Calculations on cubic PbTlBr3 [Pm-3m] with r2SCAN yield a calculated Eg (direct) of 1.962 eV.
With PBE, we obtain for Pb5SSeTe3 [I4mm] (+0.8% uniaxial strain along [001]) a calculated Eg (direct) of 0.607 eV.
Calculations on GeBiSb3Te7 [P3m1] with GW (G0W0 from PBEsol) (remark: doubtful: the step to a band edge, which was taken from another method's bands, may not hold here) yield a calculated Eg (direct) of 0.313 eV.
Calculations on smithsonite (ZnCO3) [R-3c] (+1.5% biaxial strain in the (0001) plane, other dimensions held) with HSE06@PBE yield a calculated Eg (direct) of 6.653 eV.
With rSCAN, we obtain for hexagonal ordered In0.5Ga0.5S0.5Se0.5 [P-6m2] (-1% uniaxial strain along [1-100]) a calculated Eg (direct) of 1.058 eV.
With HSE06@PBE, we obtain for HfZrGe2O8 [Pmm2] a calculated Eg (direct) of 2.424 eV.
With r2SCANh, we obtain for trigonal Sb5AsSe3Te3 [P3m1] (remark: doubtful: the step to a band edge, which was taken from another method's bands, may not hold here) a calculated Eg (direct) of 0.282 eV.
With HSE06@PBE, we obtain for monoclinic ordered GeS0.5Se1.5 [C2] a calculated Eg (direct) of 2.707 eV.
In the lab, unstrained SnPbO3 (Fd-3m) shows a band gap of 2.8 eV (powder, UV-vis diffuse reflectance). Calculations on orthorhombic SnPbO3 [Amm2] (-3% uniaxial strain along [001]) with HSE03 yield a calculated Eg (direct) of 3.334 eV.
In the lab, Al2SiO5 (Pnma) shows a band gap of 9.1 eV (single crystal, XPS valence edge plus core-level electron energy loss onset). Calculations on orthorhombic Al2SiO5 [Cmcm] with PBEsol yield a calculated Eg (direct) of 5.604 eV.
Calculations on tetragonal ordered YSc0.5In0.5N2 [I4/mmm] (-2% biaxial strain in the (110) plane) with PBE yield a calculated Eg (direct) of 0.636 eV.
With PBE0, we obtain for WS3 [P4/ncc] a calculated Eg (direct) of 2.359 eV.
When Si0.2Ge0.8 (hexagonal (lonsdaleite, 2H) random alloy, P63/mmc) is measured, the band gap is 0.57 eV (nanostructure, 4 K, photoluminescence). Calculations on Ge4Si [I-4m2] with HSEsol (remark: doubtful: the step to a band edge, which was taken from another method's bands, may not hold here) yield a calculated Eg (direct) of 0.873 eV.
Calculations on trigonal AlGaInP3 [P3m1] (on the lattice of InGaAlAs3) with LDA yield a calculated Eg (direct) of 0.454 eV.
With LDA, we obtain for monoclinic Bi2AgS3Br [P21/m] (+2.4% uniaxial strain along [100]) a calculated Eg (direct) of 1.051 eV.
Measurements on CdS (P63mc) find a band gap of 2.42 eV. Calculations on hexagonal CdS [P63/mmc] with PBE+D3 yield a calculated Eg (direct) of 0.658 eV.
Experiment gives SrHfO3 (Pnma) a band gap of 6.1 eV (film, spectroscopic ellipsometry). With PBEsol, we obtain for SrHfO3 [P4/mbm] (-0.75% uniaxial strain along [110]) a calculated Eg (direct) of 3.743 eV.
Calculations on rhombohedral ordered Sn1.5Ge1.5N4 [R3] with PBEsol yield a calculated Eg (direct) of 0.692 eV.
With HSE06@PBE, we obtain for rhombohedral ordered Mg0.5Cd0.5Te [R3m] a calculated Eg (direct) of 1.949 eV.
With HSE06, we obtain for a sheet of SnBiSbTe4 (remark: doubtful: the step to a band edge, which was taken from another method's bands, may not hold here) a calculated Eg (direct) of 0.981 eV.
With rev-vdW-DF2, we obtain for trigonal ordered SnS0.6Se1.4 [P3m1] (-1.5% biaxial strain in the (0001) plane) a calculated Eg (direct) of 0.757 eV.
Experimentally, SnO2 (P42/mnm) has a band gap of 3.5 eV (approximate). Calculations on anatase-type SnO2 with GW (G0W0 from PBEsol) yield a calculated Eg (direct) of 3.583 eV.
Calculations on GaAl2PAs2 [P3m1] (+0.75% uniaxial strain along [0001]) with PBEsol yield a calculated Eg (direct) of 1.151 eV.
Calculations on trigonal Pt2SnS6 [P-31m] (+1% biaxial strain in the (0001) plane) with GW (G0W0 from PBE) yield a calculated Eg (direct) of 1.561 eV.